Calculated properties

Compound & Symmetry & System & Theory & Remark & Result & experiment \\
\hline
BST50 & P4/mmm & +1.2% (110) biaxial strain & DFT (PBEsol) & doubtful & hole mass (harmonic mean over directions) 1.128 m_e & - \\
BaIrAgIn2 & I4mm & +1% uniaxial strain along [110] & DFT (r2SCAN) & - & volume 25.5 Å³ per atom & - \\
wurtzite silicon carbide & - & +1.5% (0001) biaxial strain & DFT (PBEsol) & without LO-TO splitting & top optical phonon 814 cm⁻¹ & unstrained SiC (3-layer polytype, F-43m): highest zone-centre phonon 795 cm⁻¹ (Raman) \\
Ba3Fe4Ge16 & I4/mmm & - & DFT (PBE) & - & volume 20.2 Å³ per atom & - \\
LiMgGa2Ge2 & P3m1 & under +4.5% shear between [0001] and [1-100] & DFT (PBEsol) & - & density of states within about 0.2 eV of the Fermi level 0.291 states/eV per atom; energy relative to the unstrained cell 3.091 meV/atom; shear stress 1.226 GPa & - \\
Sr2RuNbO6 & P4/mmm & +2% (001) biaxial strain & DFT (PBE) & - & density of states within about 0.2 eV of the Fermi level 0.253 states/eV per atom; largest spin moment on one atom 0.959 μB; energy relative to the unstrained cell 11.15 meV/atom; mean in-plane stress, positive in tension 6.900 GPa & - \\
CoAg & R-3m & treated as non-magnetic & WC & - & volume 13.5 Å³ per atom & - \\
ZnSn5O6 & P4mm & - & rev-vdW-DF2 & - & hole mass (harmonic mean over directions) 1.247 m_e & - \\
CoAu2Cu & C2/m & at 12 GPa & DFT (PBEsol) & - & density of states within about 0.2 eV of the Fermi level 0.981 states/eV per atom; spin polarisation near the Fermi level -71.05 %; largest spin moment on one atom 1.614 μB & - \\
rock-salt HfC & Fm-3m & - & SevenNet-0 (machine-learned potential) & - & shear modulus (Hill average) 151.9 GPa; Young's modulus (Hill average) 380.6 GPa; elastic constant C11 540.9 GPa; elastic constant C12 114.6 GPa; elastic constant C44 120.8 GPa; Poisson's ratio (Hill average) 0.253 & shear modulus 179 GPa (rock salt), Young's modulus 461 GPa (room-temperature experiment of Brown et al. 1966), C11 500 GPa (B1 NaCl, 298 K), C12 114 GPa (B1 NaCl, 298 K), C44 180 GPa (B1 NaCl, 298 K), Poisson's ratio 0.16 \\
Sc2Ru3Ni3C2 & P-4m2 & +2% (001) biaxial strain & DFT (PBE) & - & density of states within about 0.2 eV of the Fermi level 0.652 states/eV per atom; energy relative to the unstrained cell 11.38 meV/atom; mean in-plane stress, positive in tension 7.053 GPa & - \\
Sc3HfV6Si6 & Amm2 & - & DFT (PBE) & - & net moment 0.05 μB per atom & - \\
LiLaRu2O6 & P4/mmm & - & DFT (PBE) & - & volume 12.1 Å³ per atom & - \\
KSr2AsBr2 & P-6m2 & cell parameters taken from KSr2AsI2 & hybrid DFT (HSE06) & - & computed band gap 0.91 eV & - \\
rock-salt potassium bromide & Fm-3m & - & HSE06@PBE & - & computed band gap 5.59 eV & band gap 7.6 eV \\
ordered Mg0.5Zn0.5O & P4/mmm & - & LAK & doubtful & lowest optical phonon at the zone centre (negative if imaginary) 181.3 cm⁻¹ & - \\
Ti2NbAl5 & Pmm2 & -1% (100) biaxial strain & DFT (PBE) & - & longest distance from Al to its first shell of neighbours 2.959 Å; strain normal to the (100) plane 0.885 % & - \\
SrAl2ZrO6 & Imm2 & -0.8% (001) biaxial strain & HSE06@PBE & - & computed band gap 5.45 eV & - \\
purple gold (AuAl2) & - & +1.5% axial strain along [001] at fixed cross-section & EAM (force field) & - & lowest optical phonon at the zone centre (negative if imaginary) 159.5 cm⁻¹ & - \\
Y2AsTe2S & P-3m1 & - & SevenNet-0 (machine-learned potential) & doubtful: it relaxed to a cell whose proportions differ from the given one's by over 8% & energy of formation -1.14 eV per atom & - \\
TiSi3O8 & R3m & -4.5% axial strain in the [1-100] direction & DFT (PBE) & - & computed smallest direct gap 4.205 eV & - \\
Cd5SnO6 & - & two-dimensional (2D) nanosheet & DFT (PBE) & doubtful & electron affinity 3.52 eV & - \\
wurtzite ZnSe & P63mc & - & PBE0@PBE & - & computed smallest direct gap 3.123 eV & band gap 2.87 eV (at 15 K, by transmission spectroscopy, on a single crystal) \\
manganese iodide & C2/m & - & HSEsol & - & net moment 0.00 μB per atom & - \\
WPt2O6 & - & two-dimensional (2D) nanosheet & RPBE & - & computed band gap 0.00 eV & - \\
TiCuAl2 & R3m & - & EAM (force field) & - & elastic constant C44 27.41 GPa; Poisson's ratio (Hill average) 0.333; longitudinal speed of sound in a polycrystal 5.372 km/s; transverse speed of sound in a polycrystal 2.685 km/s; elastic Debye temperature 356.5 K & - \\
barium selenate & F-43m & - & DFT (PBEsol) & - & mean electron mass 0.43 electron masses & - \\
Sc2YAlO6 & R3 & - & DFT (PBE) & - & computed smallest direct gap 4.637 eV & - \\
arsenic monoselenide & Fm-3m & - & DFT (PBE) & - & shear modulus (Hill average) 16.65 GPa; Young's modulus (Hill average) 46.34 GPa; elastic constant C11 140.3 GPa; elastic constant C12 36.71 GPa; elastic constant C44 5.86 GPa; Poisson's ratio (Hill average) 0.392 & AsSe (amorphous): Young's modulus 12.96 GPa \\
Cs2CuBiF6 & P4/mmm & - & DFT (PBEsol) & - & bulk modulus 31 GPa & - \\
AlI3O9 & P6_3 & - & DFT (PBEsol) & - & computed band gap 3.14 eV & - \\
HfNb2N3 & P-3m1 & - & DFT (PBE) & - & volume 11.1 Å³ per atom & - \\